Simulation summary

tetragonal Mg3La (I4/mmm, tetragonal) by r2SCAN → resistivity from phonons at 300 K (in the basal plane) 55.67 μΩ cm, resistivity from phonons at 300 K (along c) 46.37 μΩ cm, electron-phonon coupling constant λ 0.379, electrons' mean free path at 300 K 5.375 nm
monoclinic YScGe2O7 (C2, monoclinic), under biaxial strain of -2.4% in the (001) plane by PBEsol → lowest optical phonon at the zone centre (negative if imaginary) 33.72 cm⁻¹
Ta3Au2 (I4/mmm) by PBEsol → energy of formation -0.18 eV/atom
rhombohedral CuAl2Ga3O8 (R3m, rhombohedral) by MACE-MPA-0 (machine-learned potential) → shear modulus (Hill average) 76.90 GPa, Young's modulus (Hill average) 201.9 GPa, highest zone-centre vibration of the computed cell 682.4 cm⁻¹, energy of mixing from CuGa5O8 and CuAl5O8 in the F-43m structure 32.58 meV/atom, Poisson's ratio (Hill average) 0.313, longitudinal speed of sound in a polycrystal 7.335 km/s
tetragonal disodium telluride (Na2Te) (P4/nmm, tetragonal) by PBEsol+D3 → energy of formation -0.91 eV/atom; vs measured: Na2Te (Fm-3m): formation enthalpy -351.3 kJ/mol (298 K)
rhombohedral CsLi2As (R-3m, rhombohedral) by PBEsol+D3(BJ) → elastic constant C13 1.39 GPa, elastic constant C33 46.29 GPa, elastic constant C44 7.92 GPa, Poisson's ratio (Hill average) 0.198
orthorhombic cobalt monosilicide (CoSi) (Pnma, orthorhombic), uniaxial strain ε = +0.5% along [010] by HSE06 → density of states within about 0.2 eV of the Fermi level 0.173 states/eV per atom
tetragonal V3Pd2 (I4/mmm, tetragonal) by HSE06 → density of states within about 0.4 eV of the Fermi level 0.591 states/eV per atom
monoclinic Au3Ag2 (C2/m, monoclinic), +2.4% biaxial (001) strain at constant perpendicular cell length by PBEsol (remark: without LO-TO splitting) → top optical phonon 137 cm-1
LiCd2AlO4 (I-42m) by TASK → mean electron mass 0.37 m_e
RbLiCdO2 (P3m1) by PBEsol on HSE06 bands + spin-orbit coupling → electron mobility at 300 K (mean over directions) 90.06 cm²/(V s), electron mobility at 300 K (in the basal plane) 93.00 cm²/(V s), electron mobility at 300 K (along c) 84.19 cm²/(V s)
ScGaAlN3 (I4mm), at 8 GPa by DD-RSH-CAM → theoretical smallest direct gap 2.137 eV
tetragonal MgTl2SnS4 (I-42m, tetragonal) by DD-RSH-CAM → theoretical band gap 1.71 eV
tetragonal RhIr2Al3 (P4/mmm, tetragonal) by r2SCAN-L → density of states within about 0.2 eV of the Fermi level 0.241 states/eV per atom
MgVO3 (Cmcm), -0.8% biaxial strain in the (100) plane by HSE06 (remark: without LO-TO splitting) → top optical phonon 1034 cm-1
cubic Ta3Hg (Pm-3n, cubic) by r2SCAN → volume 18.3 Å³/atom
hexagonal ZrNbAlC (P63mc, hexagonal) by r2SCAN → volume 15.8 Å³/atom
orthorhombic Cd4Bi6O13 (Amm2, orthorhombic) by PBEsol → theoretical band gap 1.65 eV
orthorhombic Sc2Se2Te (Immm, orthorhombic), under biaxial strain of +1.5% in the (100) plane by evGW@r2SCAN → theoretical band gap 2.23 eV
AlBr2I (P-1), at 6 GPa by r2SCAN+D3(BJ) → density 4.938 g/cm³, mean distance to the nearest neighbour 2.337 Å, shortest distance from I to its first shell of neighbours 2.531 Å, longest distance from I to its first shell of neighbours 2.531 Å, change in volume -30.01 %
monoclinic Ba4ClF7 (Pm, monoclinic) by PBEsol → shear modulus (Hill average) 9.52 GPa, Young's modulus (Hill average) 25.75 GPa, Poisson's ratio (Hill average) 0.353, longitudinal speed of sound in a polycrystal 2.917 km/s, transverse speed of sound in a polycrystal 1.391 km/s
hexagonal CeTeH (P63/mmc, hexagonal) by r2SCAN → net moment 0.33 μB/atom
monoclinic V4S3O3 (C2, monoclinic) by PET-OMat-S (machine-learned potential) → lowest optical phonon at the zone centre (negative if imaginary) -32.15 cm⁻¹
tetragonal cuprous mercuric iodide by r2SCAN+D3(BJ) → theoretical band gap 0.90 eV; vs measured: Cu2HgI4 (I-42m): band gap 1.96 eV (film, optical measurement)
tetragonal Ag2ScInS4 (I-4, tetragonal) by r2SCAN → lattice constant a 5.836 Å, lattice constant c 11.46 Å, density 4.285 g/cm³, mean distance to the nearest neighbour 2.483 Å, shortest distance from In to its first shell of neighbours 2.473 Å, longest distance from In to its first shell of neighbours 2.473 Å
orthorhombic anhydrous magnesium sulfate (MgSO4) (Cmcm, orthorhombic) by PET-OMAD-S (machine-learned potential) → shear modulus (Hill average) 51.91 GPa, Young's modulus (Hill average) 124.8 GPa, highest zone-centre vibration of the computed cell 1243 cm⁻¹, Poisson's ratio (Hill average) 0.202, longitudinal speed of sound in a polycrystal 6.814 km/s, transverse speed of sound in a polycrystal 4.163 km/s
tetragonal ordered LaTa0.5Nb1.5Ru3 (I4mm, tetragonal) by PET-OMat-S (machine-learned potential) → energy of formation -0.22 eV/atom
hexagonal Ba2ZnCuP2 (P-6m2, hexagonal) by r2SCAN → energy of formation -0.85 eV/atom
orthorhombic ordered MgZn0.5Cd0.5PtO4 (Imm2, orthorhombic), uniaxial strain ε = +1% along [010] by WC → theoretical smallest direct gap 0.910 eV
rhombohedral InB3Sb4 (R3m, rhombohedral), under 10 GPa by LDA → volume 18.6 Å³/atom
orthorhombic TiTa2W3 (Amm2, orthorhombic) by EAM (force field) (remark: without LO-TO splitting) → top optical phonon 275 cm-1
GdNiAs (P63/mmc), on the lattice of LaNiAs by SevenNet-0 (machine-learned potential) (remark: without LO-TO splitting) → top optical phonon 211 cm-1